{"formula": "PtTe₂", "sg": "No. 164", "case": "(10-10) surface, 3.5-Å-thick slab", "xc": "PBE", "computed smallest direct gap [eV]": 1.175, "measured": "PtTe2 (layered 1T, P-3m1): band gap = 0.5 eV (monolayer, scanning tunneling spectroscopy)"}
{"formula": "As₂CdSrZn", "sg": "No. 156", "case": "(11-20) surface, 8.6-Å-thick slab", "xc": "HSE06@PBE", "computed smallest direct gap [eV]": 1.197}
{"formula": "GeO₄Si", "sg": "No. 113", "case": "(001) surface, 11.2-Å-thick slab", "xc": "HSE06@PBE", "computed smallest direct gap [eV]": 2.886}
{"formula": "HfS₄Se₄Sn₃", "sg": "No. 6", "case": "atomically thin sheet, 2-layer", "xc": "GLLB-SC", "computed smallest direct gap [eV]": 1.431}
{"formula": "ClMg₂P", "sg": "No. 156", "case": "(11-20) surface, 4.0-Å-thick slab", "xc": "PBE", "computed smallest direct gap [eV]": 2.182}
{"formula": "GeS₆SrTe", "sg": "No. 149", "case": "(11-20) surface, 6.3-Å-thick slab", "xc": "r2SCAN", "remark": "doubtful: the cells may differ in a second way, such as a distortion that only some of them made, so their differences needn't come from the stated change", "computed smallest direct gap [eV]": 2.092}
{"formula": "beta-HfNBr", "sg": "R-3m", "xc": "PBE", "computed smallest direct gap [eV]": 2.409}
{"formula": "Ga₂SeTe", "sg": "No. 156", "case": "atomically thin sheet, 2-layer", "xc": "PBE+D3", "computed smallest direct gap [eV]": 1.084, "measured": "GaTe0.5Se0.5 (alloy, monoclinic, C2/m): band gap = 1.8 eV (nanostructure, photoluminescence)"}
{"formula": "HfO₄Zr", "sg": "No. 11", "case": "(010) surface, 7.1-Å-thick slab", "xc": "PBE", "computed smallest direct gap [eV]": 3.583}
{"formula": "rock-salt MgO", "case": "(001) surface, 4.3-Å-thick slab", "xc": "PW91", "computed smallest direct gap [eV]": 3.317, "measured": "bulk MgO (rock-salt, Fm-3m): band gap = 7.8 eV (approximate)"}
{"formula": "As₂Ga₅PSb₂", "sg": "No. 44", "case": "(100) surface, 8.3-Å-thick slab", "xc": "BLYP", "computed smallest direct gap [eV]": 1.079}
{"formula": "Al₂AsGaSb₂", "sg": "No. 44", "case": "(100) surface, 8.6-Å-thick slab", "xc": "r2SCAN+D3(BJ)", "computed smallest direct gap [eV]": 1.356}